First-principles data

orthorhombic HfMoO₄ [Cmmm, no. 65] / HSE / computed band gap: 1.10 eV
monoclinic Bi₂O₂(SO₃) [Pc, no. 7] / HSE / computed band gap: 4.01 eV
tetragonal Ag₃SbO₄ [P4₁22, no. 91] / HSE / computed band gap: 1.07 eV
Cs2SnSe3 [C2/m] / HSE06+D3 / computed band gap: 2.88 eV
monoclinic Ag₂HgSnSe₂S₂ [C2, no. 5] / HSE / computed band gap: 0.72 eV
cubic Sc₂O₃ / GW (G₀W₀@r2SCAN) / computed band gap: 6.48 eV [measured: band gap 6.0 eV (approximate)]
tetragonal Ba₃Sc₂O₆ [I4/mmm, no. 139] / HSE / computed band gap: 3.43 eV
chalcopyrite AgAlTe₂ / HSE / computed band gap: 2.07 eV [measured: band gap 2.27 eV (chalcopyrite, direct)]
BiAuO2 [P21/m] / DD-RSH-CAM with spin-orbit coupling / computed band gap: 2.07 eV
rhombohedral SrC₂O₂N₂ [R3c, no. 161] / HSE / computed band gap: 5.38 eV
orthorhombic CaHfO₃ [Pnma, no. 62] / DD-RSH-CAM with spin-orbit coupling / computed band gap: 7.56 eV
tetragonal AgAlSiSe₄ [I4̄, no. 82] / HSE / computed band gap: 2.03 eV
orthorhombic CdBe₂Se₃ [Fdd2, no. 43] / HSE / computed band gap: 3.34 eV
monoclinic As₂TeSe₂ [C2/m, no. 12] / HSE / computed band gap: 1.11 eV [measured: As2TeSe2 (amorphous): optical gap 1.0 eV (298 K, glass; edge at 15% transmission, 0.178 cm thick (absorption about 8 cm-1), optical transmission)]
monoclinic Bi₂WO₆ [C2/m, no. 12] / HSE / computed band gap: 3.15 eV
monoclinic BaFe₂(PO₄)₂ [P2₁/c, no. 14] / r2SCAN+U / computed band gap: 3.23 eV [measured: BaFe2(PO4)2 (R-3): optical gap 1.5 eV (optical spectroscopy)]